DFT results

| Compound | Space group | System | measured | Theory | Remark | Result |
|---|---|---|---|---|---|---|
| NiRu | P4/mmm | - | - | r2SCAN | - | electronic density of states near the Fermi level (within about 0.2 eV) 1.182 states/eV per atom; mean Fermi velocity ⟨v$_F$⟩ 4.281 10⁵ m/s |
| Mg$_3$ZnO$_4$ | C2/m | +1% biaxial strain parallel to (001) | - | rigid-ion Morse (force field) | - | softest optical mode frequency at q = 0 (negative if unstable) 159.5 1/cm |
| ScAl$_2$InO$_6$ | R3 | - | - | MACE-MPA-0 (machine-learned potential) | - | volume 10.3 Å³ per atom |
| 2H-tungsten disulphide | - | uniaxially strained by -2.25% along [11$\bar{2}$0] | unstrained WS2 (layer-type, P63/mmc): band gap = 1.35 eV | LDA (VWN) | - | calculated energy band gap 0.95 eV |
| H2Zn2SiO5 | Imm2 | - | - | r2SCAN | - | harmonic mean of the directional hole effective masses 2.491 m_e |
| RuFe$_3$Si$_4$ | R3 | -0.5% biaxial strain parallel to (0001) | - | PBE | - | volume 11.6 Å³ per atom |
| SiO2 | Fd-3m | - | SiO2 (amorphous): electron mass = 0.5 m_e (film, tunnelling effective mass, thermally grown thin oxide, Fowler-Nordheim tunnelling) | r2SCAN | - | average electron effective mass 0.60 m_e |
| Hf$_2$ZrSiO$_8$ | Amm2 | - | - | r²SCAN+rVV10 | - | calculated energy band gap 3.96 eV |
| Co$_7$Ge$_4$ | P$\bar{6}$m2 | +1.5% biaxial strain parallel to (0001) | - | LDA | - | electronic density of states near the Fermi level (within about 0.4 eV) 1.151 states/eV per atom; spin polarization around the Fermi energy -25.73 %; maximum spin magnetic moment on a single atom 0.884 μ_B; strain energy 7.098 meV/atom; mean in-plane stress σ$_∥$ (positive = tensile) 6.529 GPa |
| Lu$_4$AlNbO$_{10}$ | Cc | -3.6% biaxial strain parallel to (100) | - | HSEsol | - | calculated energy band gap 4.97 eV |
| monteponite (cadmium(II) oxide) | - | - | volume = 12.95 Å³/atom (diffraction) | r²SCAN+D3(BJ) | - | volume 13.0 Å³ per atom |
| SnSi$_2$O$_6$ | C222 | - | - | PBE | - | volume 16.7 Å³ per atom |
| Ge3Si3N8 | P-6 | -2% biaxial strain in the (0001) plane | - | PET-OMat-S (machine-learned potential) | - | strain energy 13.08 meV/atom; mean in-plane stress σ$_∥$ (positive = tensile) -9.142 GPa |
| SnZnO$_2$ | P4/nmm | - | - | LDA | - | ΔH$_f$ -1.30 eV atom⁻¹ |
| Ga$_3$AlP$_3$As | Cm | +0.8% biaxial strain parallel to (001) | - | GFN1-xTB (tight binding) | - | volume 22.6 Å³ per atom |
| sellaite (magnesium fluoride) | - | +0.8% biaxial strain parallel to (001) | unstrained MgF2 (P42/mnm): optical gap = 11.8 eV (single crystal) | GW (G₀W₀@PBE) | - | calculated minimum vertical band gap 11.06 eV |
| Co$_7$Pd$_3$ | P3m1 | uniaxially strained by -0.5% along [1$\bar{1}$00] | - | PBE | - | volume 12.4 Å³ per atom |
| LiFeZrO$_4$ | Imma | - | - | PBE+U | - | maximum spin magnetic moment on a single atom 4.270 μ_B |
| Hf2GeSiO8 | I-4 | +2% biaxial strain in the (100) plane | - | PBE | - | harmonic mean of the directional hole effective masses 1.401 m_e; mean in-plane stress σ$_∥$ (positive = tensile) 6.726 GPa |
| Al$_2$MoO$_6$ | P4$_2$/mnm | - | - | PBE | - | elastic constant C$_{13}$ 126.2 GPa; elastic constant C$_{33}$ 467.1 GPa; elastic constant C$_{44}$ 127.0 GPa; Voigt-Reuss-Hill Poisson ratio ν$_{VRH}$ 0.253; aggregate compressional wave velocity V$_P$ 8.980 km s⁻¹; aggregate shear-wave velocity V$_S$ 5.163 km s⁻¹ |
| InBP$_2$ | P$\bar{4}$m2 | +3% biaxial strain parallel to (001) | - | r2SCAN | - | unit cell dimension a 3.701 angstrom; lattice parameter c 10.83 angstrom; density ρ 4.199 g/cc; nearest-neighbor distance averaged over all atoms 2.254 angstrom; shortest In–X distance (X in the first shell) 2.473 angstrom; maximum first-shell bond length around indium 2.501 angstrom |
| SnHfSi$_2$O$_8$ | Cmmm | - | - | r2SCAN | - | ΔH$_f$ -2.67 eV atom⁻¹ |
| h-boron nitride | - | -0.75% biaxial strain parallel to (0001) | unstrained BN (P63/mmc): volume = 9.04 Å³/atom (diffraction) | LDA | - | volume 8.6 Å³ per atom |
| Ni$_2$GeSi | Pmn2$_1$ | +2% biaxial strain parallel to (001) | - | PBEsol | - | volume 12.7 Å³ per atom |
| Y$_2$ScInN$_4$ | R3m | under 16 GPa pressure | - | PBEsol | - | unit cell dimension a 3.271 angstrom; lattice parameter c 31.39 angstrom; density ρ 6.741 g/cc; nearest-neighbor distance averaged over all atoms 2.277 angstrom; shortest Y–X distance (X in the first shell) 2.313 angstrom; maximum first-shell bond length around yttrium 2.354 angstrom |
| face-centered cubic metallic lithium | - | - | density = 0.5445 g/cm³ (ccp, 78 K), a = 4.388 Å (γ, cF4, cold worked below 72 K) | PBE | - | density ρ 0.573 g/cc; nearest-neighbor distance averaged over all atoms 3.053 angstrom; unit cell dimension a 4.318 angstrom; mean bond length between the Li site and its 12 nearest neighbours 3.053 angstrom |
| ScInN$_2$ | C2/m | - | - | PET-OMat-S (machine-learned potential) | - | ΔH$_f$ -0.81 eV atom⁻¹ |
| wurtzite gallium(III) arsenide | - | uniaxially strained by +2.4% along [0001] | GaAs (P63mc): highest zone-centre phonon = 267 cm⁻¹ (nanostructure, Raman scattering at room temperature) | GFN1-xTB (tight binding) | without LO-TO splitting | highest phonon wavenumber at q = 0 (without LO–TO splitting) 214 1/cm |
| Li$_9$P$_2$N | R$\bar{3}$m | +3% biaxial strain parallel to (10$\bar{1}$0) | - | MACE-MPA-0+D3(BJ) (machine-learned potential) | - | strain energy 7.519 meV/atom; mean in-plane stress σ$_∥$ (positive = tensile) 2.646 GPa |
| Ge4SSe3 | Pm | - | - | LDA | - | harmonic mean of the directional hole effective masses 0.566 m_e |
| lanthanum niobate (LaNbO$_4$) | P$\bar{4}$m2 | - | - | mBJ | doubtful | average electron effective mass 0.94 m_e |
| Pt$_4$SiGe$_3$ | Pm | - | - | PBEsol | - | electronic density of states near the Fermi level (within about 0.2 eV) 0.248 states/eV per atom |